rSCAN run on wurtzite aluminium nitride finished: computed direct gap E_g,dir = 4.961 eV [observed: band gap = 6.2 eV (2H, 300 K)]
r²SCAN run on SrBi2Ta2O9 (I4/mmm), at 4 GPa finished: computed direct gap E_g,dir = 3.126 eV [observed: SrBi2Ta2O9 (Cmc21) at ambient pressure: band gap = 3.94 eV (photoconductivity)]
GGA-PBE run on BaCdBiF (P4/nmm), +2% uniaxial strain along [001], other dimensions held finished: computed direct gap E_g,dir = 0.245 eV
mBJ run on HfZrTi2O8 (I-4) finished: computed direct gap E_g,dir = 4.227 eV
AM05 run on Ba2SrTi3O9 (Cmmm), -1.2% uniaxial strain along [100] finished: computed direct gap E_g,dir = 1.846 eV
PBE0 run on Pb2ZrTiO6 (Amm2) (remark: doubtful: the step to a band edge, which was taken from another method's bands, may not hold here) finished: computed direct gap E_g,dir = 4.269 eV
GW (G0W0@LDA) run on CdI2-type hafnium(IV) selenide finished: computed direct gap E_g,dir = 2.032 eV [observed: smallest direct gap = 2.02 eV (1T, reflectivity)]
GGA-PBEsol run on Sn2Ge2Se5S3, 2D form, ε_biax = -1.2% in plane finished: computed direct gap E_g,dir = 0.322 eV
PBE+D3(BJ) run on ZnHgSSe (Pmm2), +1.5% biaxial strain in the (001) plane finished: computed direct gap E_g,dir = 0.162 eV
GGA-PBE run on WMoO6 (Cmm2), pressurized to 3 GPa finished: computed direct gap E_g,dir = 1.115 eV
GW (G0W0@PBE) run on CdZnS2 (P-4m2), -3% [100] uniaxial strain finished: computed direct gap E_g,dir = 2.107 eV
HSE06@PBE run on W2SSe3 (P3m1), (0001)-plane biaxial strain: -2.4% finished: computed direct gap E_g,dir = 2.238 eV
LDA run on CuAgCl2 (P4/mmm) (remark: doubtful: the gap is so narrow that the bands may be crossed or inverted) finished: computed direct gap E_g,dir = 1.149 eV
r²SCAN run on Cu2ZnSiSe4 (I-4) finished: computed direct gap E_g,dir = 1.122 eV [observed: Cu2ZnSiSe4 (wurtz-stannite, Pmn21): smallest direct gap = 2.35 eV (300 K)]
GGA-PBEsol run on ScAlN2 (Pna21), (100)-plane biaxial strain: -2.25% finished: computed direct gap E_g,dir = 2.191 eV
HSE06@PBE run on SnSi4Ge5 (I-4), -1.6% [001] uniaxial strain finished: computed direct gap E_g,dir = 1.840 eV